ZnNiP4O12 (C2/c): theory against experiment

Volume
- calculated, r2SCAN+U: 11.67 Å³/atom
- experiment: 11.65 Å³/atom (diffraction)